{"formula": "monoclinic Rb2YScSe2S2", "sg": "P2/m, No. 10", "xc": "DFT (LDA)", "volume [Å³ per atom]": 25.7}
{"formula": "tetragonal ordered Ba0.75Ca0.25S", "sg": "P4/mmm, No. 123", "xc": "DFT-r2SCAN", "D_calc [g cm⁻³]": 3.889, "average nearest-neighbor distance [Å]": 3.021, "unit-cell edge length a [Å]": 4.453, "c-axis length [Å]": 12.49, "average nearest-neighbor distance at the 6-coordinate S site [Å]": 3.141}
{"formula": "tetragonal SrMg6Al2", "sg": "P4/mmm, No. 123", "xc": "revTPSS", "volume [Å³ per atom]": 24.2}
{"formula": "tetragonal LaYV2O8", "sg": "I-4, No. 82", "case": "(100) biaxial strain, ε = -1%", "xc": "HISS", "calculated electronic band gap [eV]": 5.10}
{"formula": "trigonal Mg2YAs2", "sg": "P-3m1, No. 164", "xc": "DFT-PBEsol", "volume [Å³ per atom]": 21.8}
{"formula": "tetragonal PbGaAlS4", "sg": "P4/nbm, No. 125", "xc": "CAM-B3LYP", "volume [Å³ per atom]": 24.2}
{"formula": "tetragonal RhPt2Zn", "sg": "I-4m2, No. 119", "xc": "PBEsol+DMFT", "largest screened d-shell local moment in the paramagnetic phase [μ_B]": 0.181, "maximum equal-time d-shell moment [μ_B]": 1.213, "quasiparticle mass enhancement factor m*/mb": 1.107}
{"formula": "trigonal Bi4As2Se3", "sg": "P-3m1, No. 164", "xc": "PET-MAD-S 1.6+D3(BJ) (machine-learned potential)", "E_f [eV/atom]": -0.23}
{"formula": "tetragonal Ag2CuSn", "sg": "P4/mmm, No. 123", "xc": "PET-OMat-S (machine-learned potential)", "modulus of rigidity (Hill average) [GPa]": 17.92, "E_Hill [GPa]": 50.03, "second-order elastic constant C11 [GPa]": 102.2, "second-order elastic constant C12 [GPa]": 89.58, "second-order elastic constant C13 [GPa]": 66.03, "second-order elastic constant C33 [GPa]": 88.98}
{"formula": "triclinic ordered Mg0.2Cd0.8Te0.4Se0.6", "sg": "P1, No. 1", "xc": "DFT-PBEsol", "E_f [eV/atom]": -0.59}
{"formula": "ZrHfGeS6", "sg": "P3m1", "xc": "GW (G0W0@HSE06)", "calculated minimum direct band gap [eV]": 2.318}
{"formula": "tetragonal BeZnSnPbBi4", "sg": "I-4, No. 82", "xc": "DFT-r2SCAN", "D_calc [g cm⁻³]": 7.686, "average nearest-neighbor distance [Å]": 2.670, "unit-cell edge length a [Å]": 6.414, "c-axis length [Å]": 12.98, "average nearest-neighbor distance at the 4-coordinate Bi site [Å]": 2.801}
{"formula": "α-quartz SiO2", "sg": "P3121", "xc": "PBE0@PBE", "calculated minimum direct band gap [eV]": 8.744, "measured": "SiO2 (P42/mnm): optical gap 8.75 eV (single crystal, 290 K, optical absorption threshold)"}
{"formula": "tetragonal YRu2Sb2", "sg": "I4/mmm, No. 139", "xc": "HSEsol", "N(E) within ~0.2 eV of EF [states/eV per atom]": 0.297}
{"formula": "tetragonal Ba2LiCu", "sg": "P4/mmm, No. 123", "xc": "DFT-PBEsol", "B0 [GPa]": 16}
{"formula": "tetragonal BaPdZn2Si", "sg": "I4mm, No. 107", "case": "strained +1.5% in shear between [110] and [001]", "xc": "DFT-r2SCAN", "remark": "without LO-TO splitting", "highest Γ-point phonon frequency [cm^-1]": 268}